1. NbP [I4_1md]: r2SCAN meta-GGA net magnetic moment 0.0 μB/atom
2. NaRaP3O9·3H2O [P-1]: r2SCAN0 formation energy -2.0 eV/atom
3. antiperovskite Cr3GaN [Pm-3m], no spin: r2SCAN meta-GGA density 7.29 g/cm³, cohesive energy 3.73 eV/atom, states at Fermi level 0.991 per eV per atom
4. C2H7B7P2ICl [P21/c]: diffusion Monte Carlo on cohesion (with LDA's fixed nodes, against r2SCAN) correction by diffusion Monte Carlo to the cohesive energy -0.08 eV per atom
5. Zr2MoIn [P4/mmm]: r2SCAN meta-GGA net magnetic moment 0.0 μB/atom
6. Mn2Ga3 [P-3m1]: r2SCAN meta-GGA (remark: the magnetic order is undecided) largest atomic moment 3.38 μB, magnetisation 0.96 T, size of the spin polarisation at Fermi level 33 %, lead of parallel spins over the best other order 0.0 meV per magnetic atom
7. Co2WAl [Fm-3m]: r2SCAN meta-GGA shear modulus 119 GPa, Young's modulus 304 GPa
8. Ag3Ga(PO4)2 [C2/m]: AFQMC on the volume (with the RPA's size correction) bulk modulus by AFQMC 116.5 GPa, volume by AFQMC 11.64 Å³ per atom, correction by AFQMC to the volume -1.4 %
9. ZnCrF5 [C2/c]: r2SCAN+U (remark: the magnetic order is undecided) largest atomic moment 2.40 μB, magnetisation 0.41 T, lead of parallel spins over the best other order 0.0 meV per magnetic atom
10. Ba3GaGe3 [Imm2]: r2SCAN meta-GGA density 5.39 g/cm³, energy above competing phases 12 meV/atom, cohesive energy 3.61 eV/atom, states at Fermi level 0.38 per eV per atom
11. PrPtBi [F-43m], (110) surface: r2SCAN meta-GGA surface energy 1.0 J/m2
12. ordered In0.25Al0.75As [P-43m]: r2SCAN meta-GGA shear modulus 40 GPa, Young's modulus 101 GPa
13. Cr4Al [I4/m], nonmagnetic calculation: r2SCAN meta-GGA calculated band gap 0.0 eV
14. C13H7NF4 [P-1]: HSE06+D3 formation energy -0.3 eV/atom
15. η-carbide-type Ti4Cu2O: r2SCAN+DMFT at 600 K with a fixed double counting, paramagnetic paramagnet's gap by DMFT 0.0 eV, mass enhancement by DMFT 1.47, electronic heat capacity coefficient γ by DMFT, per formula unit 32.1 mJ/(mol K²), instantaneous local moment by DMFT 1.648 μB, lasting local moment by DMFT 0.37 μB
16. NbNiB2 [Pnma]: r2SCAN meta-GGA formation energy -0.7 eV/atom
17. IrSi [Pm-3m]: r2SCAN meta-GGA formation energy -0.2 eV/atom; vs experiment: IrSi (Pnma): formation enthalpy -0.6612 eV/atom (powder, high-temperature mixing calorimetry)
18. CaAg2Se2 [P-3m1]: AFQMC on cohesion (with the RPA's size correction) cohesive energy by AFQMC 3.49 eV per atom, share of the cohesive energy that comes from correlation 40 %
19. Er4AgAl12(110) surface [Im-3m]: r2SCAN meta-GGA surface energy 1.3 J/m2
20. LiAgGaF5(110) surface [C2/c]: r2SCAN meta-GGA ionization energy 7.0 eV
21. Nb5Pd4As4 [I4/m]: DFT (PBEsol) net magnetic moment 0.0 μB/atom
22. suzukiite (BaVSi2O7): r2SCAN+U largest atomic moment 0.71 μB, magnetisation 0.00 T, lead of parallel spins over the best other order -2 meV per magnetic atom
23. PrTl7 [Fm-3m], nonmagnetic calculation: r2SCAN meta-GGA shear modulus 12.6 GPa, Young's modulus 34.2 GPa
24. Sm3FeAlS7(20-21) surface [P6_3]: r2SCAN meta-GGA (remark: may be polar) surface energy 0.7 J/m2
25. YNiBC [P4/nmm]: DFT (PBEsol) formation energy -0.6 eV/atom
26. Sc3Co2Si3 [Cmcm]: r2SCAN meta-GGA (remark: the magnetic order is undecided) net magnetic moment 0.0 μB/atom
27. Ti2MnRh(311) surface [Fm-3m], nonmagnetic calculation: r2SCAN meta-GGA surface energy 3.0 J/m2
28. MnFeB3(131) surface [Cmcm]: r2SCAN meta-GGA work function 4.9 eV
29. Sr4CoSbO8 [Cmmm], nonmagnetic calculation: r2SCAN meta-GGA volume 13 Å³/atom
30. Ca5Si3F [I4/mcm], (100) surface: r2SCAN meta-GGA work function 2.6 eV
31. KScO2 [R-3m]: HSE06 hybrid DFT calculated least direct gap 5.89 eV
32. C6H6O8N4 [P2_1/c]: the RPA on formation and cohesion (on r2SCAN's orbitals) formation energy by the RPA -0.26 eV per atom, cohesive energy by the RPA 4.23 eV per atom